| Formula | Symmetry | System | Functional | Result | experiment |
|---|---|---|---|---|---|
| 1T-HfS2 | P-3m1 | [1-100] axis strained uniaxially by +3.6% | PET-MAD-S 1.6+D3(BJ) (machine-learned potential) | mean phonon thermal conductivity κph at a temperature of 300 K 11.15 W/mK; lattice thermal conductivity perpendicular to the c axis at room temperature 15.45 W/mK; c-axis lattice thermal conductivity at room temperature 2.541 W/mK; orientation-averaged phonon thermal conductivity at room temperature for isotopically pure material 11.23 W/mK | - |
| YN | P6_3/mmc | - | optB88-vdW | volume 17.1 Å3/atom | YN (Fm-3m): volume = 14.65 Å³/atom (diffraction) |
| Zr4C3P | Pm-3m | - | PET-OMAD-S (machine-learned potential) | polycrystalline shear wave velocity 4.363 km/s; elastic-constant Debye temperature TD 597.7 K | - |
| Y6PO12 | R-3 | - | PBEsol | C33 259.8 GPa; C44 66.70 GPa; VRH Poisson's ratio 0.297; longitudinal wave speed cL in a polycrystal 6.676 km/s; polycrystalline shear wave velocity 3.585 km/s; elastic-constant Debye temperature TD 511.7 K | - |